{"formula": "cubic ScCu3", "sg": "Fm-3m", "xc": "LDA", "volume [Å³/atom]": 13.2}
{"formula": "rhombohedral C5Sb4", "sg": "R3c", "xc": "r²SCAN+D3(BJ)", "remark": "doubtful: the gap is so narrow that the bands may be crossed or inverted", "calculated band gap [eV]": 0.03}
{"formula": "tetragonal SrLa2Ag", "sg": "P4mm", "xc": "PBEsol", "resistivity times mean free path, ρλ (in the basal plane) [10⁻¹⁶ Ω m²]": 16.72, "resistivity times mean free path, ρλ (along c) [10⁻¹⁶ Ω m²]": 21.92, "Poisson's ratio (Hill average)": 0.264, "longitudinal speed of sound in a polycrystal [km/s]": 2.834, "transverse speed of sound in a polycrystal [km/s]": 1.604, "elastic Debye temperature [K]": 166.0}
{"formula": "monoclinic Fr2Ga2Bi2O", "sg": "C2/m", "xc": "PBEsol", "remark": "without LO-TO splitting", "highest zone-center phonon frequency [cm-1]": 595}
{"formula": "monoclinic CaWO4", "sg": "P2/c", "xc": "PET-OMAD-S (machine-learned potential)", "volume [Å³/atom]": 12.7, "lab value": "CaWO4 (I41/a): volume 13.03 Å³/atom (diffraction)"}
{"formula": "HgB2C8N8", "sg": "P-3m1", "xc": "r²SCAN+D3(BJ)", "remark": "without LO-TO splitting", "highest zone-center phonon frequency [cm-1]": 2338}
{"formula": "orthorhombic ordered BaSi0.5Ge0.5", "sg": "Amm2", "xc": "r2SCAN", "formation energy [eV/atom]": -0.62}
{"formula": "delafossite PdCoO2", "sg": "R-3m", "case": "-1.2% biaxial strain in the (0001) plane", "xc": "PET-MAD-S 1.6 (machine-learned potential)", "remark": "without LO-TO splitting", "highest zone-center phonon frequency [cm-1]": 704, "lab value": "unstrained PdCoO2 (delafossite, R-3m): highest zone-centre phonon 730 cm⁻¹ (single crystal)"}
{"formula": "Fe3Ge", "sg": "Pm-3m", "case": "+0.8% biaxial strain in the (001) plane", "xc": "mBEEF", "density of states within about 0.2 eV of the Fermi level [states/eV per atom]": 0.477, "mean Fermi velocity [10⁵ m/s]": 4.608, "spin polarisation near the Fermi level [%]": 7.92, "largest spin moment on one atom [μB]": 2.600, "energy relative to the unstrained cell [meV/atom]": 0.351, "mean in-plane stress, positive in tension [GPa]": 0.805, "lab value": "unstrained Fe3Ge (Pm-3m): ordered moment 2.2 μB (for Fe, by magnetisation measurements)"}
{"formula": "rhombohedral Ba3SiS4O", "sg": "R3m", "xc": "PBEsol", "remark": "doubtful", "hole mass (harmonic mean over directions) [m_e]": 1.031}
{"formula": "vacancy-ordered double perovskite Cs2HfCl6", "xc": "B3PW91", "calculated smallest direct gap [eV]": 5.903, "lab value": "optical gap 5.6 eV (powder, photoluminescence excitation maximum of the intrinsic 375 nm emission)"}
{"formula": "rhombohedral B6C", "sg": "R-3m", "xc": "HSE06", "volume [Å³/atom]": 7.7, "lab value": "B6C (Cmcm): volume 8.21 Å³/atom (diffraction)"}
{"formula": "D022 VAl3", "sg": "I4/mmm", "case": "+1.6% uniaxial strain along [100], other dimensions held", "xc": "r2SCAN", "density of states within about 0.2 eV of the Fermi level [states/eV per atom]": 0.218, "mean Fermi velocity [10⁵ m/s]": 2.018, "energy relative to the unstrained cell [meV/atom]": 2.812, "uniaxial stress, positive in tension [GPa]": 3.830}
{"formula": "tetragonal CuAuAgIn", "sg": "I-4m2", "xc": "PBEsol", "volume [Å³/atom]": 16.5}
{"formula": "ScTaP2", "sg": "I41/amd", "xc": "LDA", "density of states within about 0.2 eV of the Fermi level [states/eV per atom]": 0.496}
{"formula": "SbAsO2F2", "sg": "P1", "xc": "rVV10", "highest zone-centre vibration of the computed cell [cm⁻¹]": 691.8, "energy of mixing from AsOF and SbOF in the P21 structure [meV/atom]": -1.642}
{"formula": "thortveitite (Sc2Si2O7)", "sg": "C2/m", "xc": "r²SCAN+D3(BJ)-ATM", "static dielectric constant": 9.7}
{"formula": "hexagonal ordered Sc2In0.5Al0.5", "sg": "P-6m2", "case": "+1.5% shear, axes [0001] and [1-100]", "xc": "r²SCAN+SOC", "density of states within about 0.2 eV of the Fermi level [states/eV per atom]": 1.258, "energy relative to the unstrained cell [meV/atom]": 0.775, "shear stress [GPa]": 0.751}
{"formula": "monoclinic BiIn2SbTe6", "sg": "Pm", "xc": "LDA", "calculated band gap [eV]": 0.00}
{"formula": "tetragonal Mg8Ir2MnCu", "sg": "P422", "xc": "SevenNet-0 (machine-learned potential)", "remark": "not the ground state", "volume [Å³/atom]": 18.4}
{"formula": "rhombohedral InAlS3", "sg": "R3c", "xc": "PET-OMat-S (machine-learned potential)", "volume [Å³/atom]": 19.9}
{"formula": "tetragonal Sr2Ca2SbBiO", "sg": "I4mm", "case": "+2% uniaxial deformation along [001]", "xc": "r2SCAN", "remark": "without LO-TO splitting", "highest zone-center phonon frequency [cm-1]": 294}
{"formula": "orthorhombic GaAl2N3", "sg": "Imm2", "case": "6 GPa", "xc": "revM06", "calculated smallest direct gap [eV]": 6.470, "lab value": "GaAl2N3 (alloy, P63mc): band gap 4.87 eV (film, optical transmittance and reflectance)"}
{"formula": "monoclinic MoAl", "sg": "Cm", "xc": "r2SCAN", "volume [Å³/atom]": 15.2}